Calculated properties

## InGa₅Al₂As₈ (space group R3m)
HLE16 results
conduction-band effective mass: 0.05 mₑ

## Zn₄Cu (space group I4/mmm)
AM05 results
volume: 13 Å³/atom

## CdAu₂Sn (space group Fm3̄m)
DFT-PBEsol results
remark: without LO-TO splitting
highest phonon wavenumber at q = 0 (without LO–TO splitting): 100 cm^-1

## HgS (space group P4₂/mnm)
vdW-DF3-opt2 results
formation energy: -0.2 eV/atom
lab value: HgS (phase not stated): formation enthalpy = -57.7 kJ/mol, or -0.299 eV/atom

## 6H-ZnS
DFT-r2SCAN results
static dielectric constant κ: 8
lab value: ZnS (F-43m): static permittivity = 8.32 (experimental value quoted from earlier work)

## MgLaCuP2 (space group P3m1), -2.4% biaxial strain in the (11-20) plane
r2SCAN+SOC results
ΔE vs. the undeformed cell: 12.69 meV/atom
average in-plane stress (σxx + σyy)/2 (tensile > 0): -4.244 GPa

## NaBaScWO₆ (space group F4̄3m)
DFT-PBEsol results
remark: without LO-TO splitting
highest phonon wavenumber at q = 0 (without LO–TO splitting): 871 cm^-1

## KNaLiSb (space group R3m)
PET-OMat-S (machine-learned potential) results
bulk elastic modulus: 13 GPa

## CsK₃Au₂Bi₂ (space group Pm)
DFT-r2SCAN results
conduction-band effective mass: 0.29 mₑ

## V₂SSe₂Te (space group P3m1)
rVV10 results
lowest q = 0 optical phonon frequency ν_opt (minus sign if imaginary): 27.49 cm^-1

## Si₄GeC₃ (space group P4̄3m)
DFT-PBEsol results
remark: without LO-TO splitting
highest phonon wavenumber at q = 0 (without LO–TO splitting): 650 cm^-1

## Hf2NSe (space group R3m)
TM results
volume: 15 Å³/atom

## SrCaAl₄O₈ (space group F4̄3m)
DFT-r2SCAN results
volumetric mass density: 3.857 g/cm3
mean nearest-neighbour (NN) spacing: 1.993 Å
a-axis lattice constant: 8.555 Å
average of the 6 shortest interatomic distances from the Al site: 1.968 Å

## Sn4CdPbS2Te4 (space group Cm)
DFT-PBEsol results
Debye temperature derived from elastic moduli: 197.4 K

## SrC₂ (space group P4₂/mnm)
r2SCAN+rVV10 results
remark: without LO-TO splitting
highest phonon wavenumber at q = 0 (without LO–TO splitting): 1937 cm^-1
lab value: SrC2 (I4/mmm): highest zone-centre phonon = 1852 cm⁻¹ (Raman)

## KB₂AsO₆ (space group R3̄)
r2SCAN+D3(BJ) results
remark: doubtful: it includes the strain energy of another functional's geometry
formation energy: -2.1 eV/atom